Simulation summary

According to HSE06, monoclinic zinc pyroarsenate (Zn2As2O7) in C2/m, no. 12 has an average volume per atom of 12.0 Å3/atom. Measurements on Zn2As2O7 (C2/c) find a volume of 12.13 Å³/atom (240 K, diffraction). According to AM05, MnPd2Pb in Fm-3m (+2.4% biaxial strain in the (001) plane) (remark: without LO-TO splitting) has a top zone-centre optical mode of 170 cm⁻¹. At the LDA level, monoclinic RbPCl6 in C2/m, no. 12 shows an average volume per atom of 25.2 Å3/atom. According to r2SCAN, InAl3N3Sb in Pm has a near-Fermi-level density of states (DOS, window half-width ≈ 0.2 eV) of 0.176 states/eV per atom. At the r2SCAN+rVV10 level, h-boron nitride (at 8 GPa) shows a relative change in volume ΔV/V0 of -11.45 %. According to PET-OMAD-S (machine-learned potential), HfWSi2C4 in P3m1 has an average volume per atom of 12.2 Å3/atom. According to r2SCAN, tetragonal WPt3 in P4/mmm, no. 123 has an average volume per atom of 15.3 Å3/atom. At the HSE06 level, rhombohedral Hg3Zn2Se5 in R3m, no. 160 shows a calculated minimum direct band gap of 0.414 eV.